First-principles data

We ran DFT-PBE on InBP₂ (R3m) and found that its volume is 18 Å^3/atom.
Experimentally, bulk Sb2Se3 (Pnma) has a band gap of 1.2 eV (300 K). We ran r²SCAN+rVV10 on a two-dimensional (2D) nanosheet of diantimony triselenide (Pnma) (1 layer) and found that its calculated bandgap energy is 1.0 eV.
When Cd₂ZnSeTe₂(112̄0) surface (P3m1) (8.8 Å film) is calculated with DFT-r2SCAN, the E_vac − E_VBM is 5.6 eV.
When substitutional aluminum on the indium site in InScZnO₄ (R3m) (1 in 4) is calculated with DFT-PBEsol, the ΔE_sub is -2.4 eV.
When PdNiSi₂(100) surface (Pmn2₁) (5.1 Å film) is calculated with DFT (LDA) (remark: doubtful: it includes the strain energy of another functional's geometry), the E_surf is 1.9 J/m^2.
When GaAl5As6 (Cm) is calculated with HSE06+D3(BJ), the calculated max. energy gap near EF is 2.188 eV and the calculated gap between the highest occupied and lowest unoccupied levels is 2.188 eV.
When a neutral fluorine interstitial in trigermanium tetranitride (I4̄3d) (28-atom cell) is calculated with DFT-PBE, the total spin moment per cell is 1 μB and the maximum atom-resolved spin moment is 0.048 μB.
When VCoSi (F4̄3m) is calculated with DFT-PBE, the conduction-band effective mass is 0.36 m_0.
When a two-dimensional (2D) nanosheet of SnGeSe₂ (Pmc2₁) (2 layers) is calculated with DFT (LDA) (remark: doubtful), the electron affinity is 4.3 eV.
We ran PET-OMat-S (machine-learned potential) on FeCoB(110) surface (Fmmm) (7.2 Å film) and found that its E_surf is 2.6 J/m^2.
When the neutral germanium vacancy (site 1 of 2) in GeSi₂C₂Sn (P3m1) (48-atom cell) is calculated with DFT-r2SCAN, the average outward breathing displacement of the defect's nearest neighbours is -0.432 Å and the maximum atomic displacement in the host lattice is 0.462 Å.
We ran MACE-MPA-0 (machine-learned potential) on a neutral Zr vacancy (site 2 of 2) in Zr3NbO8 (Pmm2) (24-atom cell, from the pure elements) and found that its energy of formation is 8.9 eV.
We ran DFT-r2SCAN on InBNP(112̄0) surface (P3m1) (10.1 Å film) and found that its electron affinity is 4.1 eV.
When substitutional boron on the nitrogen site (next to 6 Zr) in HfZr₃N₄ (Pm3̄m) (1 in 16) is calculated with DFT-PBEsol, the density of states within about 0.4 eV of the Fermi energy is 0.310 states/eV per atom.
When CuPt-ordered InGaP₂(112̄0) surface (R3m) (8.1 Å film) is calculated with DFT (LDA), the electron affinity is 4.2 eV.
We ran rev-vdW-DF2 on a neutral hydrogen interstitial in molybdenum sulfoselenide (P3̄m1) (under +3.6% of biaxial strain in the (0001) plane (on the ordered crystal's own axes), 24-atom cell) and found that its maximum atomic displacement in the host lattice is 0.033 Å.
When a two-dimensional (2D) nanosheet of Ga₆Se₃Te₂S is calculated with PBE+D4 (remark: doubtful), the E_vac − E_VBM is 5.8 eV.
When NiCu(100) surface (C2/m) (16.2 Å film) is calculated with vdW-DF-C09, the total magnetic moment per atom is 0.1 Bohr magnetons per atom.
We ran DFT-r2SCAN on Cd₅S₄Se(100) surface (Imm2) (6.2 Å film) and found that its calculated Eg (direct) is 2.095 eV.
When Sc₃InN₄ (P2/c) is calculated with PET-OMAD-S (machine-learned potential), the ΔHf is -1.5 eV per atom.
When MnP-type cobalt monoarsenide(010) surface (3.5 Å film) is calculated with DFT-PBE, the E_surf is 0.6 J/m^2.
We ran DFT-PBEsol on Hf₃Zr₂TiC₃N₃ (P31m) and found that its ΔHf is -1.3 eV per atom.
We ran DFT-PBE on Si₂CGe (R3m) and found that its a is 3.447 Å, its lattice constant c is 17.90 Å, its crystallographic density Dx is 3.807 g/cm3, its average nearest-neighbor distance ⟨dNN⟩ is 2.044 Å and its smallest interatomic separation is 1.913 Å.
When a (001) film of TiC (about 11 Å thick, with V for the outermost Ti) is calculated with vdW-DF2, the density of states within about 0.2 eV of the Fermi energy is 0.317 states/eV per atom.
We ran DFT-PBEsol on substitutional lithium on the magnesium site in MgZnSi₂O₆ (R3) (1 in 4) and found that its total spin moment per cell is 0.985 μB and its maximum atom-resolved spin moment is 0.048 μB.
Measurements on TaNO (P21/c) find a volume of 10.66 Å³/atom (diffraction). When β-TaNO (P21/c) is calculated with DFT-PBEsol, the volume is 11 Å^3/atom.
When a substitutional iron dopant in fcc metallic silver (1 in 27) is calculated with DFT-PBE (remark: doubtful), the ΔE_sub is 1.3 eV.
We ran DFT-r2SCAN on sodium yttrium chloride(112̄0) surface (R3̄) (14.1 Å film) (remark: doubtful: it includes the strain energy of another functional's geometry) and found that its E_surf is 0.3 J/m^2.
We ran DFT-PBE on substitutional chlorine on the selenium site in Zr₂As₃Se (P4mm) (1 in 4) (remark: doubtful: it includes the strain energy of another functional's geometry) and found that its ΔE_sub is 0.5 eV.
When PdNiGeSi(010) surface (Pmn2₁) (5.7 Å film) is calculated with DFT-r2SCAN, the calculated bandgap energy is 0.0 eV.
When Ga₂Al₃As₂SbP₂ (Cm) is calculated with DFT-HSE06 (remark: doubtful: it includes the strain energy of another functional's geometry), the ΔE_mix vs. Cm Ga₂Al₃As₂Sb₃ and Cm Ga₂Al₃As₂P₃ is 22.21 meV atom⁻¹.
Measurements on HfO2 (phase not stated) find an electron affinity of 2.5 eV. When hafnium(IV) oxide(100) surface (Pca2₁) (10.4 Å film) is calculated with HSE06@PBE, the electron affinity is 2.4 eV.